DFT results

1. AgCuAl₂ [P6̄m2], -0.5% (0001) biaxial strain: PBEsol mean atomic volume 14.6 Å^3/atom
2. Ge₂SiN₄ [Cc], -2% uniaxial deformation along [010]: r²SCAN (remark: doubtful) hole effective mass (harmonic mean over directions) 1.351 m_0
3. VMoC₂ [P4/mmm]: PBEsol c13 153.3 GPa, c33 738.7 GPa, c44 164.3 GPa, Hill-averaged Poisson ratio 0.248, longitudinal wave speed c_L in a polycrystal 9.185 km/s, aggregate shear-wave velocity V_S 5.315 km/s
4. HfZr₃O₈ [Amm2], -1% (010) biaxial strain: PBE (remark: doubtful) hole effective mass (harmonic mean over directions) 1.536 m_0
5. Mg₂CdZnO₄ [P4mm]: PBEsol static ε_r 24.2
6. Ge₆SSe₅ [C2/m]: PBE ΔH_f -0.21 eV/atom
7. Mn6IrPd [P-6m2], -0.8% uniaxial strain along [0001]: PET-OMAD-S (machine-learned potential) mean atomic volume 11.3 Å^3/atom
8. Ti₅Co₁₁ [P4mm], +0.8% (100) biaxial strain: MEAM (force field) mean atomic volume 12.0 Å^3/atom
9. zinc-blende boron nitride: r2SCAN+D3(BJ) mean atomic volume 5.8 Å^3/atom; vs measured: volume = 5.91 Å³/atom (diffraction)
10. kesterite CZTS, -2% uniaxial deformation along [001]: PET-OMat-S (machine-learned potential) mean atomic volume 20.3 Å^3/atom; vs measured: unstrained Cu2ZnSnS4 (I-4): volume = 20.02 Å³/atom (293 K, diffraction)
11. MgAlSe2I [P2/m], +1.8% shear strain between [001] and [010]: PBEsol minimum optical phonon frequency ω_min at the Γ point (imaginary modes negative) 38.91 cm-1, average high-frequency dielectric constant 6.639, orientationally averaged refractive index in the long-wavelength limit 2.576
12. NiAu₂AgSn₄ [P2/m]: PBE ΔH_f -0.15 eV/atom
13. Nb₂CN [P4/mmm]: PBEsol unit-cell parameter a 3.121 Å, c-axis lattice parameter 4.411 Å, mass per unit volume 8.186 g/cm^3, mean nearest-neighbour (NN) spacing 2.206 Å, shortest center-to-vertex distance in the N coordination polyhedron 2.206 Å, longest N–X distance (X = first-shell neighbor) 2.207 Å
14. SnF₂ (stannous fluoride) [P4₁2₁2], +1.6% [100] uniaxial strain, lateral dimensions fixed: PET-OMat-S (machine-learned potential) energy relative to the unstrained structure 0.273 meV/atom, uniaxial stress (tension positive) 0.285 GPa
15. Hf₆O [P3̄1c], +2% (0001) biaxial strain: PET-OMat-S (machine-learned potential) mean atomic volume 20.1 Å^3/atom
16. AlSbP₂Cl₂ [P2/m]: SevenNet-l3i5 (machine-learned potential) (remark: doubtful: it relaxed to a cell whose proportions differ from the given one's by over 8%; without LO-TO splitting) highest Γ-point phonon frequency 461 cm-1